We ran PET-MAD-S 1.6 (machine-learned potential) on ordered Al0.75In0.25 (Pm-3m, #221) and found that its compression modulus is 75 GPa.
When a film with its surfaces parallel to the (0001) planes of bismuth (Bi) (approximately 8 Å thick) is calculated with PBE+D3(BJ)+SOC, the near-Fermi-level density of states (DOS, window half-width ≈ 0.2 eV) is 0.165 states/eV per atom.
We ran DFT-PBE on the (111) RuAg2 surface (Fm-3m, #225) (7.2 Å thick) and found that its DOS at the Fermi level is 0.841 states/eV per atom, its spin polarization ratio near the Fermi energy is -71.96 % and its largest single-site spin moment (m_max) is 1.779 μ_B.
In experiments on bulk MgTe (β, wurtzite, P63mc), the band gap is 3.49 eV (direct). When the (11-20) wurtzite magnesium telluride surface (P63mc, #186) (6.8 Å thick) is calculated with PBE0@PBE, the calculated Eg^dir is 4.179 eV.
We ran DFT-PBEsol on the (001) eta-AuSn4 surface (Ccce, #68) (9.7 Å thick) and found that its workfunction is 4.41 eV.
We ran DFT (LDA) on the neutral Te_i defect in Ga4TeSeS2 (P3m1, #156) (supercell size: 32 atoms, reference: pure elements) (remark: doubtful: it includes the strain energy of another functional's geometry) and found that its ΔEf is 1.72 eV.
When Y6GaBCPb (P4mm, #99) is calculated with DFT (LDA), the V/N is 22.7 Å^3/atom.
We ran AM05 on N substituting for O (site 3 of 3) in Ta2O5 (Cmmm) (5% N) and found that its cell spin magnetic moment is 1 μ_B and its largest single-site spin moment (m_max) is 0.449 μ_B.
We ran DFT (r2SCAN) on the (110) surface of Cd3SeS2 (Cmc21) (18.8 Å film) and found that its calculated band-gap energy is 1.77 eV.
When Mg2Zn4S3Te3 (Cm, #8) is calculated with PET-OMat-S+D3(BJ) (machine-learned potential), the V/N is 24.8 Å^3/atom.
We ran DFT-PBE on the (001) Co4Cu surface (Immm, #71) (18.2 Å thick) and found that its magnetization M is 1.28 μB/atom.
We ran PET-OMat-S (machine-learned potential) on Li6Cl4IBr (Cmmm, #65) (remark: doubtful: the cell and its end members may not have kept one structure) and found that its excess enthalpy over a mechanical mixture of I4/mmm Li3Cl2Br and I4/mmm Li3Cl2I is 5.478 meV/atom.
Experiment gives NaO3Br (P213) an optical gap of 4.85 eV (single crystal, fundamental absorption, indirect transitions, optical absorption). When NaO3Br (P213, #198) is calculated with DFT (LDA), the calculated band-gap energy is 4.49 eV.
We ran PBE+D4 on a two-dimensional (2D) nanosheet of In4TeSSe2 (Cm, #8) (2-layer) and found that its me* is 0.17 m_e.
When the neutral V_P defect in FePI (Pmn21, #31) (simulation box of 24 atoms) is calculated with DFT-PBEsol, the average outward movement of the atoms coordinating the defect site is 0.263 Å and the largest displacement of a host atom is 0.286 Å.
As measured, WTe2 (Pmn21) has a work function of 4.9 eV ((001) face, laser ARPES). We ran PBE+D3(BJ) on a two-dimensional (2D) nanosheet of Td-tungsten ditelluride (layer count 1) and found that its workfunction is 4.35 eV.
When TiVO4 (Pmc21, #26) is calculated with DFT-PBE, the formation enthalpy is -2.72 eV/atom.
Experiment gives Nb (Im-3m) a mean surface energy of 2.1 J/m² (high temperature, printed temperature unit doubtful). When the (001) bcc niobium surface (9.8 Å thick) is calculated with DFT (LDA), the surface energy γ is 2.74 J/m^2.
When a two-dimensional (2D) nanosheet of SnMoS4 (C2/m, #12) (2-layer) is calculated with DFT (LDA), the workfunction is 6.19 eV.
When a neutral Ga interstitial in InGaAl4As6 (P2) (24-atom cell) is calculated with DFT (r2SCAN), the largest displacement of a host atom is 2.349 Å.
We ran PET-OMat-S+D3(BJ) (machine-learned potential) on a two-dimensional (2D) nanosheet of Hf2SnS3Se3 (Cm, #8) (layer count 1) and found that its cleavage energy is 0.37 J/m^2.
When a two-dimensional (2D) nanosheet of HfTaSe4 (C2/m, #12) (2-layer) is calculated with DFT (LDA), the cleavage energy is 0.35 J/m^2.
We ran hybrid DFT (HSE06) on a two-dimensional (2D) nanosheet of W2MoTe2SSe3 and found that its calculated band-gap energy is 1.90 eV.
We ran DFT-PBE on HfSiN2O (Cm, #8) and found that its V/N is 14.4 Å^3/atom.
When MnCoO2 (P-3m1, #164) is calculated with DFT (r2SCAN), the near-Fermi-level density of states (DOS, window half-width ≈ 0.4 eV) is 0.689 states/eV per atom, the spin polarization ratio near the Fermi energy is 31.83 % and the largest single-site spin moment (m_max) is 3.450 μ_B.
We ran DFT-PBEsol on the (0001) face of magnesium phosphide (Mg3P2) (P-3m1, #164) (13.0 Å thick) and found that its ⟨dNN⟩ is 2.560 Å, its extent of the slab's atomic coordinates along the surface normal is 10.88 Å and its minimum nearest-neighbour distance is 2.473 Å.
We ran DFT (r2SCAN) on Mg2Zn3Cd3O8 (Pm, #6) and found that its formation enthalpy is -1.76 eV/atom.
We ran DFT-PBEsol on the (110) surface of MnFe2Si (Fm-3m) (5.8 Å film) and found that its magnetization M is 0.50 μB/atom.
We ran PBE+D3(BJ) on a sheet of AsI3 (P-31m) (3 layers) and found that its IP is 6.04 eV.
We ran r2SCAN+rVV10 on the neutral V_N defect (site 1 of 5) in Al2B3N5 (Cm, #8) (supercell size: 30 atoms, reference: pure elements) (remark: doubtful: it includes the strain energy of another functional's geometry) and found that its ΔEf is 5.83 eV.
We ran MACE-MPA-0 (machine-learned potential) on Cu6In3Sc2GaO12 (P-31m, #162) and found that its G_Hill is 40.27 GPa, its Hill-averaged Young's modulus is 109.3 GPa, its highest phonon frequency at q = 0 for the cell used in the calculation is 681.6 1/cm, its excess enthalpy over a mechanical mixture of P-3m1 Cu2InGaO4 and P-3m1 Cu2InScO4 is 8.190 meV/atom, its Poisson's ratio νH in the Hill approximation is 0.357 and its longitudinal sound velocity vl (polycrystalline) is 5.716 km s⁻¹.
When ZrTa2Mo3C6 (P2/m) is calculated with MACE-MPA-0 (machine-learned potential), the V/N is 11.1 Å^3/atom.